We ran PBE on AgLaSTe (#14) and found that its hole eff. mass (directional harmonic avg.) is 0.334 mₑ.
When GeHfN₈Si₄ (#6) ((001)-plane biaxial strain: +2.4%) is calculated with GFN1-xTB (tight binding) (remark: doubtful), the electron effective mass is 4.67 mₑ.
We ran PBEsol on a sheet of Sn2BiNbO6 (+0.8% biaxial strain in its plane) and found that its E_strain is 1.111 meV atom⁻¹ and its average in-plane stress (tensile positive) is 0.956 N/m.
We ran rev-vdW-DF2 on Y₂Se₃ (yttrium(III) selenide) (#62) ((001)-plane biaxial strain: +2%, cell clamped out of plane) and found that its hole eff. mass (directional harmonic avg.) is 0.480 mₑ, its E_strain is 9.866 meV atom⁻¹ and its average of the two in-plane principal stresses (tension taken as positive) is 3.164 GPa.
When MnPS₃ (manganese phosphorus trisulfide) (#12) is calculated with rev-vdW-DF2, the average volume per atom is 19.9 Å³ per atom.
We ran LDA on InLiO (P4/mmm) (+1.5% biaxial strain in the (001) plane, other dimensions held) and found that its N(E) within ~0.2 eV of E_F is 0.156 states/eV per atom, its E_strain is 3.195 meV atom⁻¹ and its average of the two in-plane principal stresses (tension taken as positive) is 2.530 GPa.
As measured, ZnSe (P63mc) has a = 4 Å (wurtzite, metastable phase) and a density of 5.266 g/cm³ (wurtzite). When hexagonal zinc selenide is calculated with PBEsol, the cell parameter a is 3.976 Å, the length of lattice vector c is 6.534 Å, the ρ is 5.359 g/cm3 and the mean nearest-neighbour (NN) spacing is 2.439 Å.
We ran LAK on Al2AsSb (P-4m2) (+3% biaxial strain in the (001) plane) and found that its average volume per atom is 27.9 Å³ per atom.
In the lab, NiO (Fm-3m) shows a density of 6.67 g/cm³ (slightly nickel-deficient) and a = 4.195 Å (rock salt (B1), cubic form, rhombohedrally distorted below 150 C). When bunsenite (nickel(II) oxide) is calculated with rVV10 (remark: not the ground state), the ρ is 6.485 g/cm3, the mean nearest-neighbour (NN) spacing is 2.123 Å, the cell parameter a is 4.245 Å and the average Ni-site bond length (4 nearest neighbors) is 2.123 Å.
We ran LDA on ordered W₀.₅Mo₀.₅O₃ (#103) (remark: without LO-TO splitting) and found that its highest optical phonon frequency at Γ is 1058 cm-1.
We ran PET-OMAD-S (machine-learned potential) on W6ZnSiSe6 (P-6) and found that its average volume per atom is 18.4 Å³ per atom.
We ran PBEsol on Al2InGaO6 (P-3m1) and found that its static relative permittivity is 12.0.
We ran LDA on BaSrZr2O6 (P4/mmm) and found that its electron effective mass is 0.47 mₑ.
When Ga3As2Sb (P3m1) (on the lattice of In3As2Sb) is calculated with WC, the computed energy gap is 0.00 eV.
When a sheet of GeSb2Te4 is calculated with PBEsol, the EA is 4.13 eV.
We ran rev-vdW-DF2 on ordered Sn₀.₅Ge₀.₅Se (#26) ((001)-plane biaxial strain: -0.5%) (remark: doubtful) and found that its electron effective mass is 0.22 mₑ.
We ran PBEsol on hexagonal molybdenum phosphide ((0001)-plane biaxial strain: +1.2%) and found that its softest optical mode frequency at q = 0 (negative if unstable) is 397.9 cm-1.
When Ba₂CoNiTe₄ (#99) is calculated with SevenNet-l3i5 (machine-learned potential), the formation energy per atom is -0.92 eV atom⁻¹.
When ordered Si₀.₅Ge₂.₅N₄ (#6) is calculated with LAK (remark: doubtful), the hole eff. mass (directional harmonic avg.) is 6.734 mₑ.
We ran PBE on GaO₆Sc₃ (#148) and found that its softest optical mode frequency at q = 0 (negative if unstable) is 159.7 cm-1, its average high-frequency dielectric constant is 4.513, its isotropically averaged refractive index n(λ → ∞) is 2.124 and its n_e − n_o is -0.110.
When NaLaO₂ (sodium lanthanum oxide) (#166) is calculated with MACE-MPA-0 (machine-learned potential), the average volume per atom is 16.6 Å³ per atom.
When Mn4CdO8 (C2/m) is calculated with PBE, the largest single-site spin moment (m_max) is 3.663 μB.
In the lab, unstrained Se (P3221) shows a smallest direct gap of 1.95 eV (at an unstated temperature). We ran HSE06@PBE on trigonal Se (P3221) (-2.25% uniaxial strain along [11-20]) and found that its computed smallest valence-to-conduction band gap at the same k-point is 1.631 eV.
We ran PET-OMat-S+D3(BJ) (machine-learned potential) on Ga4P2AsSb (Pm) (on the lattice of In4P2AsSb) and found that its bulk modulus B is 19 GPa.
When Co₃Fe₄ (#166) (under an applied pressure of 2.5 GPa) is calculated with PBE, the cell parameter a is 2.523 Å, the length of lattice vector c is 43.22 Å, the ρ is 8.367 g/cm3, the mean nearest-neighbour (NN) spacing is 2.492 Å, the shortest Co–neighbor distance in the first coordination shell is 2.456 Å and the longest Co bond length in the first coordination shell is 2.530 Å.
When YAg3Si2 (P6/mmm) is calculated with PBE, the formation energy per atom is -0.08 eV atom⁻¹.
When Si3Ge5 (P-43m) is calculated with PET-MAD-S 1.6 (machine-learned potential), the average volume per atom is 21.8 Å³ per atom.
When Cd₃In₂ (#164) is calculated with r2SCAN, the N(E) within ~0.2 eV of E_F is 0.377 states/eV per atom.
When Ge₂Si₂TaTi₃ (#47) is calculated with MACE-MPA-0 (machine-learned potential), the formation energy per atom is -0.40 eV atom⁻¹.
We ran rSCAN on Cu₆NiPt (#123) (remark: doubtful: it includes the strain energy of another functional's geometry) and found that its formation energy per atom is -0.05 eV atom⁻¹.
When CsCdF2I (Pmmm) (on the lattice of CsPbF2I) is calculated with HSE06@PBE, the computed energy gap is 2.68 eV.
When AsCuNa (#194) is calculated with PBE, the average volume per atom is 21.2 Å³ per atom.